GGA-PBEsol run on Fe3PtNi2 in Cmmm finished: V/N = 11.7 Å³/atom
r²SCAN-L run on Ba2PtNiO6 in Fm-3m finished: V/N = 13.1 Å³/atom
GGA-PBEsol run on Ag3TeSe4 in Imma finished: V/N = 21.2 Å³/atom
GGA-PBEsol run on Hg2Zn4SSe5 in Cm finished: V/N = 23.9 Å³/atom
r²SCAN run on Zr4HfAlN6 in C2/m, biaxially strained by -0.5% in the (001) plane finished: V/N = 12.8 Å³/atom
r²SCAN+D3(BJ) run on WSSe in P3m1 finished: V/N = 19.2 Å³/atom
r²SCAN+D3(BJ) run on Se (elemental selenium) in C2/c, P = 2 GPa finished: V/N = 26.6 Å³/atom [expt.: Se (P21/c) at ambient pressure: volume 29.81 Å³/atom (299 K, diffraction)]
HSE06+D3 run on P2O3 (phosphorus(III) oxide) in R3m finished: V/N = 17.1 Å³/atom [expt.: P2O3 (P21/m): volume 16.60 Å³/atom (diffraction)]
r²SCAN run on Co4Ag3 in R-3m, -0.75% strain applied along the [11-20] axis finished: V/N = 13.7 Å³/atom
OFR2 run on Ni3Ga in Fm-3m finished: V/N = 11.0 Å³/atom
PET-MAD-S 1.6 (machine-learned potential) run on Ag2MgSiO4 in I-4 finished: V/N = 13.0 Å³/atom
GGA-PBEsol run on Sc2MnNi2 in Immm (remark: not the ground state) finished: V/N = 15.3 Å³/atom
PET-OMat-S (machine-learned potential) run on IrCo3Al4 in P4/mmm finished: V/N = 12.2 Å³/atom
GGA-PBEsol run on Hg7S2Se2Te3 in R3m finished: V/N = 30.3 Å³/atom
rev-vdW-DF2 run on SnZnSe2 in P3m1 finished: V/N = 27.9 Å³/atom
BLYP run on BaYAgTe3 in Cmcm finished: V/N = 35.4 Å³/atom [expt.: volume 31.42 Å³/atom (diffraction)]
r²SCAN run on IrGa2 in C2/m finished: V/N = 15.4 Å³/atom [expt.: IrGa2 (Cmcm): volume 15.32 Å³/atom (diffraction)]
HSE run on BaTiAs2O8 in C2/m finished: V/N = 15.0 Å³/atom
r²SCAN run on Fe7Pb in I4/mmm finished: V/N = 13.2 Å³/atom
HSE06+D3 run on C7H3ClN2O2 in P-1, +1.5% biaxial strain in the (001) plane finished: V/N = 13.0 Å³/atom [expt.: unstrained C7H3ClN2O2 (P-1): volume 12.91 Å³/atom (294 K, diffraction)]
r²SCAN+rVV10 run on Hf2Ni2AlAs in I-42d, +2% strain applied along the [001] axis finished: V/N = 16.7 Å³/atom
GGA-PBEsol run on URhAl in P-62m, +1.5% uniaxial strain along [0001] finished: V/N = 17.9 Å³/atom [expt.: unstrained URhAl (P-62m): volume 18.79 Å³/atom (diffraction)]
MACE-MPA-0 (machine-learned potential) run on Ca2NbO4 in I4/mmm finished: V/N = 14.0 Å³/atom
MACE-MPA-0 (machine-learned potential) run on Zr2MnRh in Cmmm finished: V/N = 17.1 Å³/atom
GGA-PBEsol run on Na4KI5 in R-3m finished: V/N = 34.7 Å³/atom
HSE06+D3(BJ) run on HfV2SnS8 in P2/m, FM state finished: V/N = 19.2 Å³/atom
GGA-PBEsol run on HfZrC2 in P4/mmm finished: V/N = 12.5 Å³/atom
GGA-PBEsol run on RhCo2Ni in Pmm2, biaxially strained by +1.5% in the (001) plane finished: V/N = 11.6 Å³/atom
r²SCAN run on V3Mn2ReCo3Pt3 in P-1, biaxially strained by -0.75% in the (100) plane (remark: doubtful) finished: V/N = 13.3 Å³/atom
GGA-PBEsol run on Cu2ZnTiS2Se2 in P1 finished: V/N = 19.9 Å³/atom
HSE run on V4N in Pm-3m finished: V/N = 11.7 Å³/atom
HSE run on Zr4Pt2NiPd in Pm finished: V/N = 18.4 Å³/atom